Computed values

According to GW (G0W0 from PBE), ReO3-type WO3 (-3% (110) biaxial strain) has a calculated band gap of 0.95 eV. In the lab, unstrained WO3 (phase not stated) shows a band gap of 2.7 eV (indirect, approximate).
According to DFT (LDA), Ba2LaSbO6 (R-3) (+2% biaxial strain in the (0001) plane, other dimensions held) has an energy relative to the unstrained cell of 11.41 meV/atom and a mean in-plane stress, positive in tension of 5.916 GPa.
According to DFT-PBEsol, K2TaCl6 (Fm-3m) (pressurized to 0.5 GPa) has a volume of 25.2 Å³ per atom. Experimentally, K2TaCl6 (Fm-3m) at ambient pressure has a volume of 27.72 Å³/atom (293 K, diffraction).
At the DFT-PBEsol level, LiBiO3 (R-3c) (at 7.5 GPa) shows a mean electron effective mass of 0.56 electron masses.
According to DFT-PBE, MnSnO3 (R3c) (pressurized to 2.5 GPa) has a calculated band gap of 0.00 eV.
At the DFT-PBE level, CeB6 (Pm-3m) (+1% [111] uniaxial strain) (remark: without LO-TO splitting) shows a highest zone-center phonon frequency of 1294 cm⁻¹. Experiment gives unstrained CeB6 (Pm-3m) a highest zone-centre phonon of 1271 cm⁻¹ (single crystal, 300 K, Raman scattering).
At the PET-OMat-S (machine-learned potential) level, SnAs2Se4 (I-4m2) (remark: without LO-TO splitting) shows a highest zone-center phonon frequency of 152 cm⁻¹.
At the DFT-PBE level, Sr2ZrPbO6 (Amm2) shows a volume of 15.5 Å³ per atom.
At the PET-MAD-S 1.6 (machine-learned potential) level, Cu3Ni3In2Sb2 (Pmm2) (-1.2% (001) biaxial strain) shows an energy relative to the unstrained cell of 2.530 meV/atom and a mean in-plane stress, positive in tension of -2.109 GPa.
According to DFT-PBEsol, ScInAl2O6 (R3) (+1% (10-10) biaxial strain) has a lattice constant c of 13.39 Å, a density of 5.082 g/cm³, a mean distance to the nearest neighbour of 1.929 Å, a shortest distance from O to its first shell of neighbours of 1.882 Å, a longest distance from O to its first shell of neighbours of 2.294 Å and a strain normal to the (10-10) plane of -0.693 %.
According to PBE+D3(BJ), Bi2Sb2Se3Te3 (Cm) has a lowest optical phonon at the zone centre (negative if imaginary) of 33.23 cm⁻¹.
According to DFT-PBE, Pb2LaNbO6 (Pmm2) (-2% [001] uniaxial strain) (remark: doubtful) has a hole mass (harmonic mean over directions) of 0.961 m_e.